First-principles data

MgNi2Sn (#225); r²SCAN; ΔE_f: -0.23 eV/atom
CsZnBr3 (#12); r2SCAN+rVV10; ΔE_f: -1.48 eV/atom
Ba(OH)2 (barium hydroxide) (#14); r2SCAN+rVV10; ΔE_f: -1.99 eV/atom [observed: formation enthalpy = -946.5 kJ/mol]
Ca2Ga2O5 (Ima2); r²SCAN; ΔE_f: -2.63 eV/atom
Ba4Zn3Ga (Pmm2); r²SCAN; ΔE_f: -0.26 eV/atom
Bi3In5Se12 (#230); HSE06+D3; ΔE_f: -0.47 eV/atom
PtAu3 (#123); r²SCAN; ΔE_f: 0.02 eV/atom
columbite-type zinc metavanadate; r²SCAN; ΔE_f: -2.32 eV/atom
Ba3Ga3N5 (#15); r²SCAN; ΔE_f: -0.70 eV/atom
RbCrV2O7 (#14); r2SCAN+U; ΔE_f: -2.41 eV/atom
Sc3TaRh4 (#229); r²SCAN; ΔE_f: -0.86 eV/atom
Ba2AmTiO6 (#123); r²SCAN; ΔE_f: -3.19 eV/atom